ZrTi3Si4 in Pm | PBE | V/N 15.7 A^3/atom
Ag2GaAlO4 in P-6m2 | MACE-MPA-0+D3(BJ) (machine-learned potential) | V/N 11.7 A^3/atom
Co2PdFe in P2_1/m, biaxial ε∥ = -1.5%, (001) plane | PBEsol | V/N 11.7 A^3/atom
InGaAl2N4 in Pm, under uniaxial strain of +0.75% in the [100] direction | PBEsol | V/N 11.9 A^3/atom
In2AlP3 in I-4m2 | PBE+D3(BJ) | V/N 23.9 A^3/atom
PbCd2S3 in P1 | PBEsol (remark: doubtful: the cells may differ in a second way, such as a distortion that only some of them made, so their differences needn't come from the stated change) | V/N 24.4 A^3/atom
alpha-PbO2-type TiO2, biaxial ε∥ = -1%, (001) plane | PBEsol | V/N 10.0 A^3/atom [experiment: unstrained TiO2 (P42/mnm): volume = 10.40 Å³/atom (diffraction)]
TiTaO4 in P-42_1m | r2SCAN | V/N 11.4 A^3/atom